Simulation summary

crystal, symmetry, system, measured, theory, remark, result
La2Ag4InGa3, P-4m2, "Si substituting for In, 1 in 4", -, r²SCAN, -, "lattice parameter a 4.443 Å; c-axis lattice parameter 10.97 Å; doped-site bond distance d_avg, averaged over the 4 nearest neighbours 2.554 Å; relative change in volume per atom -1.306 %"
triclinic Bi4Ta2O11, No. 2, -, -, HSE06, -, lattice parameter a 6.623 Å; b lattice parameter 7.651 Å; c-axis lattice parameter 10.01 Å
beta-TaNO, P21/c, -, "a = 4.968, b = 5.037, c = 5.185 Å (powder, on the paper's own axes)", HSE06, -, lattice parameter a 4.968 Å; b lattice parameter 5.024 Å; c-axis lattice parameter 5.171 Å
U3Au3Sn4, I-43d, -, -, PBEsol, not the ground state, lattice parameter a 9.735 Å
tetragonal AgCuInGaTe4, No. 82, -, -, r²SCAN, -, lattice parameter a 6.292 Å; c-axis lattice parameter 12.33 Å
Sn3Cl8, P21/c, -, -, r2SCAN+rVV10, -, lattice parameter a 7.007 Å; b lattice parameter 6.499 Å; c-axis lattice parameter 14.02 Å; density 3.577 g cm⁻³; mean nearest-neighbour distance 2.499 Å; conventional-cell β 111.5 deg
rhombohedral neptunyl fluoride, No. 166, -, "a = 4.17, c = 15.77 Å (hexagonal), density 6.4 g/cm³ (hexagonal)", rev-vdW-DF2, -, lattice parameter a 4.189 Å; c-axis lattice parameter 15.25 Å; density 6.600 g cm⁻³; mean nearest-neighbour distance 2.034 Å; mean interlayer spacing ⟨d⟩ 5.084 Å
rhombohedral Mn4Co8GaSi3, No. 166, -, -, PBEsol, -, lattice parameter a 3.943 Å; c-axis lattice parameter 38.65 Å
orthorhombic AgCu3, No. 74, -, -, r²SCAN, -, lattice parameter a 3.688 Å; b lattice parameter 3.774 Å; c-axis lattice parameter 14.88 Å; density 9.574 g cm⁻³; mean nearest-neighbour distance 2.551 Å; minimum distance between any two atoms 2.482 Å
tetragonal PbB2Se4, No. 97, "P_Se defect, 1 in every 16 substituted", -, r²SCAN, -, "lattice parameter a 7.517 Å; c-axis lattice parameter 5.495 Å; doped-site bond distance d_avg, averaged over the 2 nearest neighbours 1.962 Å; relative change in volume per atom -0.753 %"
tetragonal ordered CdS0.75Te0.25, No. 115, "Sb_S defect (site 2 of 2), 1 in every 12 substituted", -, r²SCAN, -, "lattice parameter a 4.287 Å; c-axis lattice parameter 12.26 Å; doped-site bond distance d_avg, averaged over the 4 nearest neighbours 2.750 Å; relative change in volume per atom 1.973 %"
monoclinic Rb2K2RhO4, No. 12, "Fe_Rh defect, 1 in every 4 substituted", -, r²SCAN, -, "lattice parameter a 9.252 Å; b lattice parameter 6.368 Å; c-axis lattice parameter 6.489 Å; doped-site bond distance d_avg, averaged over the 4 nearest neighbours 1.795 Å; relative change in volume per atom 1.903 %"
orthorhombic Pb3SnSe4, No. 65, "Bi_Pb defect (site 2 of 2), doped with 16.7% bismuth", -, r²SCAN, doubtful, lattice parameter a 8.712 Å
hexagonal V5Cr, No. 194, -, -, r²SCAN, -, lattice parameter a 4.953 Å; c-axis lattice parameter 7.511 Å
cubic Fe4PtPd, No. 216, "Cr_Fe defect, 1 in every 16 substituted", -, PBEsol, doubtful, "lattice parameter a 6.661 Å; doped-site bond distance d_avg, averaged over the 6 nearest neighbours 2.337 Å; relative change in volume per atom 0.315 %"
tetragonal V8W, No. 139, "Nb_V defect (14-fold site), 1 in every 24 substituted", -, r²SCAN, -, "lattice parameter a 9.049 Å; c-axis lattice parameter 3.017 Å; doped-site bond distance d_avg, averaged over the 14 nearest neighbours 2.830 Å; relative change in volume per atom 1.305 %"
orthorhombic copper(II) tantalate, No. 44, "Ti_Ta defect, 1 in every 8 substituted", -, HSE06, -, "lattice parameter a 5.584 Å; b lattice parameter 7.478 Å; c-axis lattice parameter 5.208 Å; doped-site bond distance d_avg, averaged over the 6 nearest neighbours 2.010 Å; relative change in volume per atom -0.005 %"
stannite CuZn2InS4, No. 121, "Cd_Zn defect, doped with 10% cadmium", -, HSE06, -, "lattice parameter a 5.510 Å; c-axis lattice parameter 11.06 Å; doped-site bond distance d_avg, averaged over the 4 nearest neighbours 2.522 Å; relative change in volume per atom 1.245 %"
orthorhombic LaAsS, No. 62, -, -, r²SCAN, -, lattice parameter a 17.79 Å; b lattice parameter 3.972 Å; c-axis lattice parameter 4.087 Å
InAl4BAs6, P3m1, "S substituting for As (site 4 of 6), 1 in 24", -, r²SCAN, -, "lattice parameter a 3.971 Å; c-axis lattice parameter 19.55 Å; doped-site bond distance d_avg, averaged over the 4 nearest neighbours 2.510 Å; relative change in volume per atom -0.315 %"
In4N3P, P3m1, "Cd substituting for In (site 2 of 4), 1 in 16", -, r²SCAN, -, "lattice parameter a 3.661 Å; c-axis lattice parameter 12.27 Å; doped-site bond distance d_avg, averaged over the 3 nearest neighbours 2.268 Å; relative change in volume per atom 0.061 %"
orthorhombic PtAu3, No. 25, "Co_Pt defect, 1 in every 8 substituted", -, r²SCAN, -, "lattice parameter a 2.901 Å; b lattice parameter 4.782 Å; c-axis lattice parameter 4.867 Å; doped-site bond distance d_avg, averaged over the 12 nearest neighbours 2.852 Å; relative change in volume per atom -0.350 %"
orthorhombic La2CoAl8, No. 65, "Hg_Al defect (site 3 of 3), 1 in every 24 substituted", -, PBEsol, -, "lattice parameter a 6.100 Å; b lattice parameter 6.112 Å; c-axis lattice parameter 11.50 Å; doped-site bond distance d_avg, averaged over the 3 nearest neighbours 2.663 Å; relative change in volume per atom 1.066 %"
MnGaAl, Amm2, -, -, r²SCAN, -, lattice parameter a 4.305 Å; b lattice parameter 5.259 Å; c-axis lattice parameter 8.606 Å